Task: estimate the HSE result for Ti2RuRh (Fm-3m) (remark: doubtful: it includes the strain energy of another functional's geometry).
Answer: formation enthalpy -0.92 eV atom⁻¹

Task: estimate the HISS result for W3MoS2Se6 (P3m1) (+1.5% biaxial strain in the (0001) plane).
Answer: calculated minimum direct energy gap 0.843 eV

Task: estimate the EAM (force field) result for TaAu (P4/nmm) (-2.4% uniaxial strain along [100]).
Answer: V/N 17.5 Å³/atom

Q: What does r²SCAN give for VZrCN (I4_1md)?
A: The V/N is 10.8 Å³/atom.

Task: estimate the HSE result for HfZrAuAg (P4mm) (remark: doubtful: it includes the strain energy of another functional's geometry).
Answer: formation enthalpy -0.35 eV atom⁻¹

Task: estimate the vdW-DF-cx result for Rh4As4Te3S (Cm).
Answer: calculated band gap 0.00 eV

Q: What does vdW-DF-cx give for Mg2ZnCdPt2O8 (Imm2) (+1% uniaxial strain along [010])?
A: The calculated band gap is 0.96 eV.

Task: estimate the PET-OMat-S (machine-learned potential) result for FeN2 (iron dinitride) (Pnnm).
Answer: V/N 7.7 Å³/atom

Q: What does GGA-PBEsol give for Li2AlIrO4 (P2/m)?
A: The V/N is 8.9 Å³/atom.

Task: estimate the rVV10 result for Cr2InGaO8 (Imm2) (remark: doubtful: it includes the strain energy of another functional's geometry).
Answer: formation enthalpy -1.71 eV atom⁻¹

Q: What does WC give for CrFe2Pd2 (Fmmm) (remark: doubtful)?
A: The magnetic moment is 0.71 Bohr magnetons per atom.

Q: What does r²SCAN give for HfSn2S4Se2 (P-3m1)?
A: The hole conductivity effective mass (directional harmonic mean) is 0.514 m_e.

Task: estimate the HSE result for Ga4AlAs3Sb2 (R3m) (+1.2% biaxial strain in the (10-10) plane).
Answer: calculated band gap 0.22 eV

Q: What does r²SCAN give for Al4P2AsSb (Amm2) (-1.5% biaxial strain in the (001) plane)?
A: The V/N is 22.8 Å³/atom.

Q: What does r²SCAN give for Sr2AsCl (R-3m) (remark: without LO-TO splitting)?
A: The highest Γ-point phonon frequency is 169 cm-1.

Q: What does GGA-PBEsol give for MgMoO4 (magnesium molybdate) (C2/c)?
A: The V/N is 11.3 Å³/atom.
Experimentally, MgMoO4 (C2/m) has a volume of 13.23 Å³/atom (293 K, diffraction).

Q: What does LDA give for SrMgAu2In2 (P-3m1)?
A: The electronic density of states near the Fermi level (within about 0.2 eV) is 0.403 states/eV per atom.

Task: estimate the GGA-PBEsol result for HgBe5S3Se3 (P3m1).
Answer: elastic constant C13 42.21 GPa, elastic constant C33 179.6 GPa, elastic constant C44 40.18 GPa, VRH Poisson's ratio 0.259, isotropic aggregate VP 5.458 km s⁻¹ and S-wave velocity of the polycrystalline material 3.112 km s⁻¹

Task: estimate the r²SCAN result for Ni8AgAu (P2/m).
Answer: lowest q = 0 optical phonon frequency ν_opt (minus sign if imaginary) 48.35 cm-1

Q: What does OFR2 give for HfWSe4 (C2/m)?
A: The electronic density of states near the Fermi level (within about 0.2 eV) is 0.552 states/eV per atom.

Q: What does LDA give for MgTaAu2 (Pmmm)?
A: The V/N is 16.7 Å³/atom.

Task: estimate the LDA result for ordered InP0.75Sb0.25 (Amm2) (-0.75% biaxial strain in the (100) plane).
Answer: ΔE vs. the undeformed cell 1.138 meV atom⁻¹ and mean in-plane stress σ∥ (positive = tensile) -0.909 GPa

Q: What does PET-OMat-S (machine-learned potential) give for InGa3P3Sb (P3m1) (+1.6% biaxial strain in the (11-20) plane)?
A: The ΔE vs. the undeformed cell is 4.772 meV atom⁻¹ and the mean in-plane stress σ∥ (positive = tensile) is 1.916 GPa.

Q: What does MS1 give for La2O2Se (lanthanum oxyselenide) (I4/mmm) (-0.5% biaxial strain in the (001) plane)?
A: The V/N is 20.6 Å³/atom.
Experimentally, unstrained La2O2Se (P-3m1) has a volume of 20.44 Å³/atom (diffraction).

Task: estimate the r²SCAN result for ordered Rb0.6Li0.4I (Immm).
Answer: V/N 38.8 Å³/atom

Task: estimate the AM05 result for rutile germanium dioxide (P4_2/mnm) (+2% uniaxial strain along [001], other dimensions held).
Answer: ΔE vs. the undeformed cell 5.592 meV atom⁻¹ and tension-positive uniaxial stress 9.883 GPa

Task: estimate the GGA-PBEsol result for La2NiSn3 (Pmm2).
Answer: formation enthalpy -0.66 eV atom⁻¹

Q: What does HSE give for anti-ReO3 copper nitride (+3% uniaxial strain along [111], other dimensions held)?
A: The lowest q = 0 optical phonon frequency ν_opt (minus sign if imaginary) is 99.77 cm-1.

Task: estimate the LDA result for Ca3SbBr2Cl (P4/mmm) (remark: doubtful: it includes the strain energy of another functional's geometry).
Answer: formation enthalpy -1.95 eV atom⁻¹

Q: What does HSE give for La2Al2O2Se3S (Pmc2_1)?
A: The calculated minimum direct energy gap is 2.498 eV.

Q: What does GGA-PBEsol give for HfPtGa (P63/mmc)?
A: The bulk modulus is 173 GPa.

Q: What does GGA-PBEsol give for Pb4Mg2S3Se3 (C2/m) (on the lattice of Pb4Cd2S3Se3)?
A: The lowest q = 0 optical phonon frequency ν_opt (minus sign if imaginary) is -80.23 cm-1.